DFT results

tetragonal Li$_{4}$TiS$_{4}$(001) surface in I$\bar{4}$2m / r2SCAN meta-GGA / valence band maximum below the vacuum level: 7.07 eV
monoclinic PtIn(31$\bar{3}$) surface in C2/m / r2SCAN meta-GGA / work function Φ: 4.58 eV
tetragonal PrMn$_{2}$Si$_{2}$ in I4/mmm / r2SCAN meta-GGA (remark: 4f moments left out) / maximum magnetic moment on an individual atom: 3.46 Bohr magnetons / magnetisation μ$_{0M}$: 0.00 T / Fermi-level spin polarization magnitude: 0.00 % / FM stabilisation energy against the most favourable competing order: -89 meV per magnetic atom
tetragonal Mn$_{2}$Co$_{5}$SiB$_{2}$ in P4/mbm / r2SCAN meta-GGA / maximum magnetic moment on an individual atom: 3.39 Bohr magnetons / magnetisation μ$_{0M}$: 1.14 T / Fermi-level spin polarization magnitude: 26 % / FM stabilisation energy against the most favourable competing order: 50 meV per magnetic atom
tetragonal Ba$_{3}$Fe$_{2}$O$_{6}$ in I4/mmm / r²SCAN+U / ΔE$_{f}$: -2.46 eV atom⁻¹
chalcopyrite ZnSiAs$_{2}$ / r²SCAN+rVV10 / bulk elastic modulus: 80 GPa
monoclinic TlGe$_{3}$SbTe$_{5}$ in Cm / r²SCAN+rVV10 / magnetic moment: 0.00 μB/atom
cubic Pd$_{6}$Zn$_{2}$B in Fm$\bar{3}$m / r2SCAN meta-GGA / modulus of elasticity in shear: 51 GPa / E-modulus: 138 GPa
Heusler Co$_{2}$VGa / r2SCAN meta-GGA / ΔE$_{f}$: -0.32 eV atom⁻¹ [experimental value: formation enthalpy = -113.6 kJ/mol (powder, 298 K, high-temperature direct synthesis calorimetry)]
Ni5O8 in R-3m / r²SCAN+U / ΔE$_{f}$: -0.90 eV atom⁻¹
Nb$_{2}$SnC MAX phase / r2SCAN meta-GGA / ΔE$_{f}$: -0.49 eV atom⁻¹
Nb2CoB2 in P4/mbm / r2SCAN meta-GGA / ΔE$_{f}$: -0.66 eV atom⁻¹